With DFT (r2SCAN), we obtain for CuGe2As3 (Cc, no. 9) (on the lattice of CuSn2As3) an electronic density of states near the Fermi level (within about 0.4 eV) of 0.144 states/eV per atom.
Calculations on LiBaTlSb2 (I-4m2, no. 119) (on the lattice of LiBaInSb2) with MGGAC yield an electronic density of states near the Fermi level (within about 0.2 eV) of 0.051 states/eV per atom.
With DFT (PBEsol), we obtain for YVO4 (yttrium orthovanadate) (Cmcm, no. 63) (remark: without LO-TO splitting) a highest phonon wavenumber at q = 0 (without LO–TO splitting) of 931 cm-1. Measurements on YVO4 (I41/amd) find a highest zone-centre phonon of 891.1 cm⁻¹ (Raman).
With SOGGA, we obtain for Na2LaBiS4 (P2/m) (remark: doubtful: it includes the strain energy of another functional's geometry) a formation energy per atom of -1.3 eV per atom.
With DFT (PBEsol), we obtain for Sr2YNbO6 (strontium yttrium niobate) (C2/m, no. 12) a θ_D from elastic constants of 489.6 K.
With r2SCAN+rVV10+SOC, we obtain for hexagonal tungsten disilicide (+0.5% uniaxial strain along [1-100]) a ΔE vs. the undeformed cell of 0.424 meV/atom and a σ (uniaxial, tension positive) of 2.037 GPa.
Calculations on ordered Cd0.5Hg0.25Mg0.25Se (Pmm2, no. 25) with MACE-MPA-0 (machine-learned potential) yield a mean atomic volume of 30 Å3/atom.
Calculations on AgAlSnSe4 (I-4, no. 82) with hybrid DFT (HSE06) yield a computed E_g^dir of 2.102 eV.
Calculations on ordered Mo3Ge0.5Si0.5 (Pm-3, no. 200) with hybrid DFT (HSE06) yield a lowest ω_opt(Γ) (< 0 if imaginary) of 144.2 cm-1.
Calculations on InAl2Se3 (C2/m, no. 12) (on the lattice of InAl2Te3) with r2SCAN+D3(BJ) yield a lowest ω_opt(Γ) (< 0 if imaginary) of 46.27 cm-1.
With TM, we obtain for ordered Hf0.5Zr1.5P (I4mm, no. 107) an electronic density of states near the Fermi level (within about 0.2 eV) of 0.572 states/eV per atom.
Calculations on α-krypton difluoride (at 6 GPa) with HSE06+D3 yield a lattice parameter a of 3.796 Å, a c-axis length of 6.326 Å, a ρ of 4.438 g/cm^3, a mean nearest-neighbor separation of 1.868 Å, a shortest Kr nearest-neighbour distance of 1.868 Å and a largest Kr–ligand distance in the first coordination shell of 1.868 Å. Experiment gives KrF2 (I4/mmm) at ambient pressure a = 4.179, c = 6.489 Å (single crystal, 148 K, single-crystal X-ray diffraction). Experiment gives KrF2 (solid) at ambient pressure a density of 3.3 g/cm³.
With PET-OMat-S+D3(BJ) (machine-learned potential), we obtain for ordered Hg0.25Mg0.75Se0.75Te0.25 (P3m1, no. 156) (-2.4% biaxial strain in the (11-20) plane) (remark: without LO-TO splitting) a highest phonon wavenumber at q = 0 (without LO–TO splitting) of 291 cm-1.
Calculations on Ca2AgSi (Fm-3m, no. 225) with PET-OMAD-S (machine-learned potential) yield a mean atomic volume of 23 Å3/atom.
Calculations on Ta2WZrSe8 (P3m1, no. 156) with v2-sregTM yield an electronic density of states near the Fermi level (within about 0.4 eV) of 0.450 states/eV per atom.
With HSE06+D3, we obtain for α-nitrogen (N) (at 2 GPa) a computed band gap of 9.1 eV. Measurements on N2 (Pa-3) find an optical gap of 8.5 eV (film, 6 K, VUV absorption).
With hybrid DFT (HSE06), we obtain for Sr3Ag2Mg2P4 (P-3m1) (+2% biaxial strain in the (10-10) plane) a computed band gap of 0.7 eV.
With vdW-DF2, we obtain for ordered WS1.5Te0.5 (P3m1, no. 156) (+2% uniaxial strain along [11-20]) a mean atomic volume of 23 Å3/atom.
With rigid-ion Morse (force field), we obtain for ordered Ba0.25Ca0.75O (P63/mmc, no. 194) a second-order elastic constant C44 of 42.62 GPa, a max. Γ phonon freq. (computed cell) of 642.1 cm-1, a ν_VRH of 0.288, a polycrystalline longitudinal sound velocity of 5.738 km s⁻¹, a transverse sound velocity v_t of the polycrystalline aggregate of 3.128 km s⁻¹ and a θ_D from elastic constants of 415.0 K.
With TM, we obtain for Pt2AgGa2 (P-3m1, no. 164) a formation energy per atom of -0.3 eV per atom.
Calculations on Li5InO4 (P2/m, no. 10) with DFT (PBEsol) yield a G_VRH of 59.46 GPa, a VRH-averaged elastic modulus E of 148.7 GPa, a ν_VRH of 0.251, a polycrystalline longitudinal sound velocity of 6.785 km s⁻¹ and a transverse sound velocity v_t of the polycrystalline aggregate of 3.914 km s⁻¹.
With PET-MAD-S 1.6 (machine-learned potential), we obtain for NaIrS2 (P-3m1, no. 164) a G_VRH of 44.58 GPa, a VRH-averaged elastic modulus E of 111.8 GPa, a second-order elastic constant C11 of 161.1 GPa, a second-order elastic constant C12 of 52.66 GPa, a second-order elastic constant C13 of 41.34 GPa and a second-order elastic constant C33 of 107.1 GPa.
Calculations on SnO (tin monoxide) (Pca21, no. 29) with rVV10 yield a mean atomic volume of 20 Å3/atom. Experimentally, SnO (P4/nmm) has a volume of 17.46 Å³/atom (diffraction).
Calculations on CdZn6S7 (R3m, no. 160) (+3.6% shear strain between [11-20] and [0001]) with Stillinger-Weber (force field) yield a lowest ω_opt(Γ) (< 0 if imaginary) of 31.82 cm-1.
Calculations on Ta6MoW3 (Amm2) with PET-MAD-S 1.6 (machine-learned potential) (remark: without LO-TO splitting) yield a highest phonon wavenumber at q = 0 (without LO–TO splitting) of 201 cm-1.
With DFT (PBEsol), we obtain for Mg3CdZn2Se6 (P1) a G_VRH of 18.36 GPa, a VRH-averaged elastic modulus E of 49.40 GPa, a max. Γ phonon freq. (computed cell) of 292.8 cm-1, a mixing enthalpy with respect to Cc Mg2ZnSe3 and Cc Cd2ZnSe3 of 0.068 meV/atom, a ν_VRH of 0.345 and a polycrystalline longitudinal sound velocity of 4.228 km s⁻¹.
With DFT (r2SCAN), we obtain for ZrSn3O8 (Immm, no. 71) a mean separation ⟨d⟩ between zirconium and its 6 closest neighbors of 2.097 Å.
Calculations on W2OF8 (C2/m) with hybrid DFT (HSE06) yield a computed E_g^dir of 1.166 eV.
With r2SCAN-L, we obtain for Ir4Ni2AlIn5 (I4/mmm) an electronic density of states near the Fermi level (within about 0.4 eV) of 0.350 states/eV per atom.
With DFT (r2SCAN), we obtain for ordered InP0.25Sb0.75 (R3m, no. 160) (on the lattice of Ga4PSb3) an electronic density of states near the Fermi level (within about 0.2 eV) of 0.025 states/eV per atom.
Calculations on InGa6P5As2 (R3m) (-2.25% uniaxial strain along [11-20]) with hybrid DFT (HSE06) yield a computed band gap of 1.2 eV.
Calculations on Sr2CaBN3 (P4/mmm, no. 123) with DFT (LDA) yield a formation energy per atom of -1.5 eV per atom.